Calculated properties

W2MoSi6 (C2/m) by DFT (PBE) => mean atomic volume 13.6 Å³ per atom
WMo3C4 (Imm2) by DFT (PBEsol) => mean atomic volume 10.2 Å³ per atom
Ge5C (I-4m2) by MACE-MPA-0 (machine-learned potential) => mean atomic volume 18.8 Å³ per atom
GeC3 (P-4m2) by DFT (LDA) => mean atomic volume 8.3 Å³ per atom
palladium diselenide (Pa-3) by DFT (PBE) => mean atomic volume 20.5 Å³ per atom [experiment: PdSe2 (Pbca): volume 21.20 Å³/atom (diffraction)]
magnesium diboride (Cmmm) by PET-MAD-S 1.6 (machine-learned potential) => mean atomic volume 9.4 Å³ per atom [experiment: MgB2 (P6/mmm): volume 9.68 Å³/atom (diffraction)]
ordered Al0.375In0.625P0.25As0.25Sb0.5 (Cm) by DFT (PBEsol) => mean atomic volume 28.3 Å³ per atom
ordered CdTe0.5S0.5 (P-4m2) by DFT (PBE) => mean atomic volume 31.0 Å³ per atom
ordered Si0.75Ge0.25 (P-4m2) by DFT (PBE) => mean atomic volume 21.2 Å³ per atom
silver gallium telluride (I-42d) by PET-MAD-S 1.6+D3(BJ) (machine-learned potential) => mean atomic volume 30.2 Å³ per atom [experiment: volume 29.51 Å³/atom (diffraction)]
B2 ScRu (Pm-3m) by DFT (PBE) => mean atomic volume 16.6 Å³ per atom [experiment: volume 16.43 Å³/atom (diffraction)]
terbium vanadate (I41/amd) by PET-OMat-S+D3(BJ) (machine-learned potential) => mean atomic volume 13.7 Å³ per atom [experiment: volume 13.58 Å³/atom (diffraction)]
D03 TaW3 by PET-OMAD-S (machine-learned potential) => mean atomic volume 16.1 Å³ per atom
tetragonal yttrium dicarbide by DFT (r2SCAN) => mean atomic volume 13.9 Å³ per atom [experiment: volume 13.95 Å³/atom (diffraction)]
Ir5CoAl6 (Cmmm) by PET-OMat-S (machine-learned potential) => mean atomic volume 13.4 Å³ per atom
fcc tin by DFT (LDA) => mean atomic volume 26.6 Å³ per atom [experiment: Sn (I41/amd): volume 27.05 Å³/atom (diffraction)]